Simulation summary

Mn2Cu9Sb [No. 123] by N12 => computed Eg 0.00 eV
HfPtS4 [P1], at 6 GPa by DFT-LDA => directionally averaged hole effective mass (harmonic mean) 0.651 m₀
TaTi3P2 [No. 107] by PET-OMat-S (machine-learned potential) (remark: without LO-TO splitting) => highest-frequency Γ mode without LO–TO splitting 408 cm-1
rhombohedral As, -2.4% isotropic strain within the (0001) plane by r2SCAN+D3(BJ) => unit-cell parameter a 3.669 Å, lattice parameter c 11.43 Å, density 5.603 g/cc, average nearest-neighbour interatomic distance 2.490 Å, shortest As nearest-neighbour distance 2.490 Å, distance from arsenic to the furthest atom in its first coordination sphere 2.490 Å; vs experimental value: unstrained As (trigonal, R-3m): density 5.7 g/cm³ (native mineral); unstrained As (α-As (hR2-As type), R-3m): a = 3.762, c = 10.542 Å (298 K)
Hg4AgCuAl2 [R-3m] by DFT (PBEsol) => E_form 0.13 eV per atom
InMoN2 [R-3m] by SCAN+rVV10 => density of states within about 0.2 eV of the Fermi energy 0.553 states/eV per atom, mean magnitude of the group velocity on the Fermi surface 4.064 10⁵ m/s
B20 PtAl, +1.5% strain along the [110] axis, no transverse cell relaxation by r2SCAN meta-GGA => average nearest-neighbour interatomic distance 2.606 Å, shortest Pt nearest-neighbour distance 2.602 Å, distance from platinum to the furthest atom in its first coordination sphere 2.652 Å
NbMoWSSe5 [Cm], +3.6% biaxial strain in the (001) plane by r2SCAN+D3(BJ) => computed Eg 0.00 eV
TiNb2WCo2 [No. 107], -1.5% isotropic strain within the (001) plane by DFT (PBEsol) => density of states within about 0.4 eV of the Fermi energy 1.097 states/eV per atom, elastic strain energy 7.939 meV atom⁻¹, average in-plane stress (σxx + σyy)/2 (tensile > 0) -5.809 GPa
WAu7 [No. 139] by EAM (force field) (remark: doubtful: it relaxed to a cell whose proportions differ from the given one's by over 8%) => V/N 17.2 Å^3/atom
Nb2Ta5 [No. 139] by MACE-MPA-0 (machine-learned potential) (remark: without LO-TO splitting) => highest-frequency Γ mode without LO–TO splitting 195 cm-1
GaAl5P5As [No. 156], ε_biax = -3.6% in the (0001) plane, all other strains zero by DFT (PBEsol) => me* 0.31 m₀
SeO3 [No. 63] by DFT-LDA (remark: doubtful: it relaxed to a cell whose proportions differ from the given one's by over 8%) => V/N 15.3 Å^3/atom; vs experimental value: SeO3 (P-421c): volume 15.32 Å³/atom (diffraction)
TiFe3Al2 [No. 123] by PBEsol+DMFT => largest long-lived d-shell local moment in the paramagnetic state 0.813 μ_B, largest instantaneous d-shell magnetic moment 1.809 μ_B, quasiparticle mass renormalization 1.720
Pb2MgSn3S6 [No. 12] by r2SCAN meta-GGA (remark: doubtful) => me* 0.18 m₀
Ca2TiO4 [No. 91], ε_[001] = +1%, uniaxial by HSE06 hybrid DFT => V/N 13.6 Å^3/atom
Ca2Ga2O5 [No. 46], ε_[010] = +1.2%, uniaxial by DFT (PBEsol) => V/N 12.1 Å^3/atom
Nb2TiVO8 [Cmmm] by HISS => net magnetic moment μ 0.25 Bohr magnetons per atom
Fe2TeS6 [No. 136] by AM05 => density of states within about 0.4 eV of the Fermi energy 0.706 states/eV per atom, spin polarization near EF -14.93 %, maximum local spin moment 2.035 μ_B
Sn3S2Se4 [No. 156] by PBEsol+D3(BJ) (remark: doubtful: it includes the strain energy of another functional's geometry) => ΔE relative to the P-3m1 ordered structure (33% unlike pairs) -0.401 meV atom⁻¹
Al4CO4 [No. 36], +6.75% shear deformation between [010] and [100] by G0W0+BSE => power reflection coefficient at 589 nm 8.802 %, n at 589 nm 1.844; vs experimental value: unstrained Al4CO4 (orthorhombic): refractive index 1.985 (at 589 nm, least principal value)
NbMo2PtSe8 [No. 10] by rev-vdW-DF2 => E_form -0.43 eV per atom
Ca2BiTaO6 [No. 225] by HSE06 hybrid DFT => me* 0.58 m₀
MnNiV2O7 [No. 5], ε_[001] = -4.5%, uniaxial by PBEsol+DMFT (remark: not the ground state) => largest long-lived d-shell local moment in the paramagnetic state 4.787 μ_B, largest instantaneous d-shell magnetic moment 4.809 μ_B
Au3In4Sn [No. 99] by r2SCAN meta-GGA => E_form -0.06 eV per atom
Ir3Cd7 [No. 229] by CHGNet 0.3.0 (machine-learned potential) => V/N 20.9 Å^3/atom
C7H5Br2NO2 [No. 2], ε_[001] = +1.5%, uniaxial by HSE06+D3(BJ) (remark: doubtful) => me* 5.38 m₀
Mg5ZrTa3 [No. 12], 50% unlike-species pairs, C2/m ordering by HSE06 hybrid DFT (remark: doubtful: it includes the strain energy of another functional's geometry) => total-energy difference E − E(ordered Imm2) 2.076 meV atom⁻¹
wurtzite-stannite MgCu2SiS4, +1% isotropic strain within the (001) plane by HSE06+BSE => refractive index n at 589 nm with electron-hole interaction 2.600
FeNi6Sb [P4/mmm] by PET-OMat-S (machine-learned potential) => C44 92.94 GPa, polycrystalline Poisson's ratio ν (Hill average) 0.316, speed of sound (longitudinal, polycrystalline) 5.480 km/s, polycrystalline transverse sound velocity 2.844 km/s, elastic Debye temperature θD 414.1 K
AgSbS2 [No. 166] by r2SCAN meta-GGA => computed lowest direct bandgap 1.101 eV; vs experimental value: AgSbS2 (miargyrite, monoclinic, Cc): band gap 1.72 eV (powder, diffuse reflectance spectroscopy)
AuHg2GaTe4 [I-4] by r2SCAN meta-GGA => Voigt–Reuss–Hill shear modulus 16.55 GPa, Young's modulus (Voigt–Reuss–Hill average) 44.35 GPa, C11 59.64 GPa, C12 39.17 GPa, C13 39.80 GPa, C33 58.24 GPa